1. Ru₂Co₃Si₅ (P4/mmm), iridium atom occupying a cobalt lattice site (14-fold site), 1 of 12 replaced: r²SCAN+rVV10 N(E) within ~0.4 eV of E_F 0.493 states/eV per atom
2. GaAlAs₂ (Cm): HSE06@PBE calculated E_g^dir 1.652 eV
3. wurtzite HgTe, (112̄0) surface, 4.6-Å-thick slab: SevenNet-0 (machine-learned potential) surface energy per unit area 0.03 J m⁻²
4. Co₅Ge₂Si₃ (C2/m), (100) surface, 17.9-Å-thick slab: PET-OMat-S (machine-learned potential) surface energy per unit area 0.50 J m⁻²
5. Rb₄HCl₃ (P4/mmm), fluorine atom occupying a chlorine lattice site (site 1 of 2), 1 of 12 replaced: LDA (remark: doubtful: it includes the strain energy of another functional's geometry) substitution energy E_sub -1.08 eV
6. Li₂TaNbO₆ (R3): revTPSS calculated band-gap energy 3.55 eV
7. Al5GaN4AsP (P3): PBE+D3 average volume per atom 13.9 Å3/atom
8. Si₂GeSn (R3m), (112̄0) surface, slab thickness 8.2 Å, H-passivated: PBE (remark: doubtful: it includes the strain energy of another functional's geometry) surface energy referenced to the bulk and molecular H₂ 0.199 J m⁻²
9. SnSiO₄ (C222₁), (110) surface, 5.1-Å-thick slab: PBEsol calculated band-gap energy 2.67 eV
10. fcc Ni: PBE N(E) within ~0.4 eV of E_F 1.550 states/eV per atom, spin polarization near the Fermi level -68.38 %, largest single-site spin moment (m_max) 0.654 μB, Drude plasma energy ħω_p averaged over directions 6.949 eV, direction-averaged resistivity scaling figure of merit (ρ_0λ) 4.176 10⁻¹⁶ Ω m² [expt.: ordered moment 0.6 μB (for Ni, reduced to saturation at 0 K), plasma energy 4.9 eV; Ni (Fm-3m): product of resistivity and mean free path 18.3 10⁻¹⁶ Ω m² (film, 295 K, by Fuchs' model, Fuchs-Sondheimer fit of resistivity against thickness)]
11. cubic SrF2 (Fm-3m): PBEsol cell length a 5.767 Å, ρ_calc 4.349 g/cm³, mean NN distance 2.497 Å, average distance d_avg from Sr to the 8 nearest atoms 2.497 Å [expt.: a = 5.8 Å, density 4.277 g/cm³ (fluorite, 298 K, X-ray)]
12. argutite (GeO₂), (001) surface, 4.3-Å-thick slab: revTPSS E_vac − E_CBM 5.99 eV